Calculated properties

tetragonal iron cobalt telluride FeCoTe₂ in P4̄m2, no. 115; rev-vdW-DF2; electronic DOS in a window of about ±0.2 eV centered on the Fermi energy: 0.693 states/eV per atom; ⟨vF⟩: 2.845 10⁵ m/s; G_VRH: 26.32 GPa; Young's modulus E in the Hill approximation: 64.56 GPa; C11: 101.0 GPa; C12: 34.66 GPa
rhombohedral ordered In₀.₂Ga₀.₄Al₀.₄Sb in R3m, no. 160; r²SCAN; average volume per atom: 30.3 Å3/atom
trigonal ordered Mg₀.₅Zn₀.₅Se in P3m1, no. 156, (112̄0) surface, 8.3 Å slab; GGA-PBE; ionization potential (IP): 5.97 eV
trigonal tin germanide SnGe₂ in P3̄m1, no. 164; GGA-PBEsol; electronic DOS in a window of about ±0.2 eV centered on the Fermi energy: 0.157 states/eV per atom
trigonal HfZr₂CN₂ in P3̄m1, no. 164, neutral vacancy on the Zr sublattice (V(Zr)), relative to the pure elements, supercell of 24 atoms; GGA-PBEsol; ΔEf: 5.25 eV
MgO in Fm-3m, (110) surface, 8.8 Å film; r²SCAN; electron affinity: 2.19 eV; vs lab value: MgO (rocksalt, Fm-3m): electron affinity = 0.85 eV (300 K)
orthorhombic hafnium zirconium titanium nitride HfZrTiN₃ in Imm2, no. 44; PET-MAD-S 1.6 (machine-learned potential) (remark: without LO-TO splitting); highest Γ-point phonon frequency: 549 cm-1
orthorhombic lithium phosphide LiP₅ in Pna2₁, no. 33, (100) surface, 5.3 Å slab; GGA-PBE; electron affinity: 3.90 eV
tetragonal ordered Mg₀.₅Zn₀.₅O in P4̄m2, no. 115, Al substituting for Mg (Al(Mg)), substituted fraction x = 1/8; GGA-PBE; calculated widest band gap in the vicinity of the Fermi level: 1.802 eV; calculated energy gap between occupied and unoccupied states: 0.000 eV; vs lab value: Mg0.5Zn0.5O (alloy, P63mc): band gap = 4.5 eV (film)
W2GeSi3 in P2/m, Sb substituting for Ge, 1 in 4; WC (remark: doubtful: it includes the strain energy of another functional's geometry); substitution energy E_sub: 1.72 eV
tetragonal ordered In₀.₅Al₀.₅MnGe in P4mm, no. 99; MS2 (remark: doubtful: it includes the strain energy of another functional's geometry); heat of formation: -0.13 eV atom⁻¹
trigonal WSSe in P3̄m1, no. 164, atomically thin sheet, N = 4 layers; HSE06@PBE; electron affinity: 4.06 eV
Cu, (111) surface, 8.3 Å slab; LDA; electronic DOS in a window of about ±0.2 eV centered on the Fermi energy: 0.331 states/eV per atom
tetragonal WSi₂ in I4/mmm, no. 139, (001) surface, 15.7 Å slab; GGA-PBEsol; E_vac − EF: 4.56 eV; vs lab value: WSi2 (I4/mmm): work function = 4.7 eV (approximate mid-value of reported values)
dhcp Al in P63/mmc; GGA-PBEsol; electronic DOS in a window of about ±0.2 eV centered on the Fermi energy: 0.408 states/eV per atom; ⟨vF⟩: 12.68 10⁵ m/s
NbAs in I41md, (110) surface, 8.5 Å film; r²SCAN (remark: doubtful: it includes the strain energy of another functional's geometry); specific surface energy: 1.90 J/m2
In3GaTe4 in P-1, (010) surface, 20.9 Å film; PET-OMat-S (machine-learned potential); specific surface energy: 0.23 J/m2
monoclinic Fe₂PAsSe₆ in Cm, no. 8, atomically thin sheet, N = 2 layers; rev-vdW-DF2 (remark: doubtful); electronic DOS in a window of about ±0.2 eV centered on the Fermi energy: 0.751 states/eV per atom
epsilon-Ti₂N; WC; electronic DOS in a window of about ±0.2 eV centered on the Fermi energy: 0.496 states/eV per atom
hexagonal MoSiC₂ in P6₃mc, no. 186, (112̄0) surface, 6.1 Å slab; r²SCAN; electronic DOS in a window of about ±0.2 eV centered on the Fermi energy: 0.303 states/eV per atom
ordered PbGe₃S₁.₅Se₂.₅, atomically thin sheet; r²SCAN; ionization potential (IP): 5.08 eV
monoclinic intermetallic Ag₃PtAu₂ in C2, no. 5; EAM (force field); G_VRH: 37.39 GPa; Young's modulus E in the Hill approximation: 103.5 GPa; ω_max(Γ) of the simulation cell: 185.7 cm-1; mixing enthalpy with respect to C2/c Ag₂Au and C2/c Pt₂Au: 91.32 meV per atom; Poisson's ratio (Voigt–Reuss–Hill average): 0.385; speed of sound (longitudinal, polycrystalline): 3.578 km s⁻¹
BO2N in Pmm2, sheet, 3 layers; PBE+D3(BJ) (remark: doubtful); E_vac − EF: 7.54 eV
orthorhombic Rb₂TeBr₃Cl₃ in Fmm2, no. 42; GGA-PBE (remark: doubtful: it includes the strain energy of another functional's geometry); heat of formation: -1.18 eV atom⁻¹